DFT results

Within HSE06@PBE, aluminum orthotantalate (AlTaO4) (space group Cmmm) (applied [100]–[001] shear of +3.6%) is found to have a theoretical smallest direct gap of 3.738 eV. wurtzite GeSi (space group P6_3mc) was studied in WC, where its theoretical smallest direct gap equals 0.401 eV. Experimentally, unstrained Li3PO4 (Pnma) has an optical gap of 8.16 eV (single crystal, 293 K, optical absorption edge at K = 100 cm-1). Within HSE06@PBE, beta-Li3PO4 (space group Pmn21) (-0.75% biaxial strain in the (100) plane) is found to have a theoretical smallest direct gap of 7.885 eV. Hg3S5SeZn3 (space group P3m1) was studied in HSE06@PBE, where its theoretical smallest direct gap equals 1.353 eV. Al2GaInO6 (space group R3) (under uniaxial strain of -1.2% in the [0001] direction) was studied in PBEsol, where its theoretical smallest direct gap equals 3.109 eV. Within PBE, CdZnTe2 (space group P3m1) (+0.75% biaxial strain in the (0001) plane) is found to have a theoretical smallest direct gap of 0.613 eV. Experimentally, BeTe (F-43m) has a smallest direct gap of 4.1 eV (298 K). zinc blende beryllium telluride was studied in GW (G0W0@PBE), where its theoretical smallest direct gap equals 4.643 eV. Within PBE, AlGaN3Sc (space group Imm2) is found to have a theoretical smallest direct gap of 2.039 eV. GeO7SiY2 (space group Cm) (under uniaxial strain of -1% in the [001] direction) was studied in RPBE, where its theoretical smallest direct gap equals 4.582 eV. Within HSE06@PBE, Li2O6SbTa (space group P4/m) (12 GPa) is found to have a theoretical smallest direct gap of 4.424 eV. A two-dimensional structure of AsClInLu was studied in r2SCAN+D4, where its theoretical smallest direct gap equals 2.527 eV. HfNiSi (space group F-43m) (under uniaxial strain of +0.75% in the [001] direction) was studied in GW (G0W0@PBEsol), where its theoretical smallest direct gap equals 1.790 eV. Experimentally, LiI (Fm-3m) at ambient pressure has a band gap of 5.9 eV. lithium iodide (LiI) (space group Fm-3m) (3 GPa) was studied in B3LYP, where its theoretical smallest direct gap equals 6.315 eV. Experiment gives BiSCl (Pnma) at ambient pressure a band gap of 1.9 eV (powder). Within PBE+D3, demicheleite-(Cl) (bismuth thiochloride) (6 GPa) is found to have a theoretical smallest direct gap of 1.733 eV. MgO2Sn (space group P2_1/m) was studied in rev-vdW-DF2, where its theoretical smallest direct gap equals 2.342 eV. MoTe4W (space group Pmma) was studied in PBE0@PBE, where its theoretical smallest direct gap equals 1.934 eV. Cs2HfPCl (space group P-6m2) was studied in HSE06 (remark: doubtful: the gap is so narrow that the bands may be crossed or inverted), where its theoretical smallest direct gap equals 0.116 eV. Within HSE06@PBE, Bi2CaMg2 (space group P-3m1) is found to have a theoretical smallest direct gap of 1.168 eV. Within HSE06@PBE, Ge5STe4 (space group Cm) (+2.4% biaxial strain in the (001) plane, other dimensions held) is found to have a theoretical smallest direct gap of 1.061 eV. ruthenium diselenide (RuSe2) (space group Pa-3) was studied in GW (G0W0@PBE) (remark: doubtful: the gap is so narrow that the bands may be crossed or inverted), where its theoretical smallest direct gap equals 0.338 eV. CdO6Sn2Zn (space group R3) (+2.25% [0001] uniaxial strain, lateral dimensions fixed) was studied in PBEsol, where its theoretical smallest direct gap equals 1.275 eV. Ce2O8SiSn (space group I-4m2) was studied in PBE0, where its theoretical smallest direct gap equals 3.698 eV. Within PBEsol, GeO4Ti (space group Pnc2) (lattice parameters set to SnGeO4 values) is found to have a theoretical smallest direct gap of 2.300 eV. Within PBE0@PBE, AlIn3N4 (space group Pm) (under uniaxial strain of +1% in the [100] direction) is found to have a theoretical smallest direct gap of 1.918 eV.